First-principles data

PET-OMAD-S (machine-learned potential) predicts that AlGa₄P₂As₃ in R3m, No. 160 ((0001) in-plane biaxial strain of +0.5%) has a volume of 21.9 Å³ per atom.
optB88-vdW gives ordered Si₂.₅Ge₀.₅C₂ in R3m, No. 160 (remark: doubtful) a density of states within about 0.2 eV of the Fermi level of 0.125 states/eV per atom.
PBE+D3(BJ) gives ReWSSe₃ in P3m1, No. 156 (P = 4 GPa) a density of states within about 0.2 eV of the Fermi level of 0.506 states/eV per atom and a largest spin moment on one atom of 0.000 μB.
PET-OMat-S (machine-learned potential) gives kalsilite (AlKSiO₄) in P6₃, No. 173 ((0001) in-plane biaxial strain of +1%) a volume of 15.2 Å³ per atom. Experimentally, unstrained AlKSiO4 (P63) has a volume of 14.32 Å³/atom (diffraction).
PBEsol gives Co₃MgO₄ in Amm2, No. 38 (remark: not the ground state) a net magnetic moment of 1.11 μB per atom.
HSE06@PBE predicts that HfZnP₂ in R3m, No. 160 (P = 4 GPa) has a calculated band gap of 1.22 eV.
PBE0@PBE gives PbCl₂ in P-3m1, No. 164 a calculated band gap of 4.37 eV. In experiments on PbCl2 (orthorhombic, Pnma), the band gap is 4.86 eV (5 K, from n=1 and n=2 excitons, assumed hydrogenic, exciton series).
PBEsol gives cubic TaYBa₂O₆ a bulk modulus of 151 GPa. In the lab, it shows a bulk modulus of 157 GPa (powder, synchrotron X-ray diffraction in a diamond anvil cell).
LDA predicts that Ni₇CoSiGe₇ in Cm, No. 8 ((100) in-plane biaxial strain of +2.25%) (remark: doubtful: the average over energy may be far from the value at the Fermi level itself, and can even change the other way) has a density of states within about 0.4 eV of the Fermi level of 0.364 states/eV per atom.
MACE-MPA-0 (machine-learned potential) gives Ba2TiSnO6 in Fm-3m a volume of 13.8 Å³ per atom.
PBEsol predicts that TiMgO₃ in R-3c, No. 167 (P = 3 GPa) has a lattice constant a of 5.155 Å, a lattice constant c of 13.08 Å, a density of 3.978 g/cm³, a mean distance to the nearest neighbour of 1.948 Å, a shortest distance from Mg to its first shell of neighbours of 1.971 Å and a longest distance from Mg to its first shell of neighbours of 1.971 Å. In the lab, TiMgO3 (geikielite, R-3) at ambient pressure shows a density of 4.05 g/cm³ (natural mineral, specific gravity).
PBE gives WRuSi in P-62m a volume of 14.2 Å³ per atom.